DFT results

ordered In₀.₅Ga₀.₅N in P3m1, No. 156, -0.75% uniaxial strain along [1-100] by PBEsol (remark: without LO-TO splitting) → top optical phonon 648 cm⁻¹
1T-hafnium(IV) selenide in P3̄m1, No. 164, +1.5% biaxial strain in the (0001) plane by PET-OMat-S+D3(BJ) (machine-learned potential) (remark: without LO-TO splitting) → top optical phonon 213 cm⁻¹
CuPt-ordered GaP₀.₅As₀.₅ in R3m, No. 160 by PBE (remark: without LO-TO splitting) → top optical phonon 337 cm⁻¹
ordered Si₀.₅Ge₀.₅ in Pm, No. 6, -2% uniaxial strain along [001] by MACE-MPA-0 (machine-learned potential) (remark: without LO-TO splitting) → top optical phonon 411 cm⁻¹ [experiment: Si0.5Ge0.5 (diamond-type random alloy, Fd-3m): highest zone-centre phonon 490 cm⁻¹ (film, 300 K, Raman scattering)]
In₆NP₃Sb₂ in P3m1, No. 156 by MACE-MPA-0 (machine-learned potential) (remark: without LO-TO splitting) → top optical phonon 518 cm⁻¹
PbFe2OS2 in Pmmn by SevenNet-0 (machine-learned potential) (remark: doubtful: it relaxed to a cell whose proportions differ from the given one's by over 8%; without LO-TO splitting) → top optical phonon 505 cm⁻¹
L12 Cu₃Pt by PW91 (remark: without LO-TO splitting) → top optical phonon 221 cm⁻¹
InBN₂ in P3m1, No. 156 by PET-OMat-S (machine-learned potential) (remark: without LO-TO splitting) → top optical phonon 1128 cm⁻¹
germanium(II) telluride, two-dimensional crystal by LDA (remark: without LO-TO splitting) → top optical phonon 194 cm⁻¹
BeCuP in P4/nmm, No. 129 by PET-OMat-S (machine-learned potential) (remark: without LO-TO splitting) → top optical phonon 532 cm⁻¹
CuLiSi in P6̄2m, No. 189 by SevenNet-0 (machine-learned potential) (remark: without LO-TO splitting) → top optical phonon 413 cm⁻¹
ordered Sn₀.₅Ge₀.₅O₂ in I4̄m2, No. 119, -1.2% uniaxial strain along [001] by PBE (remark: without LO-TO splitting) → top optical phonon 749 cm⁻¹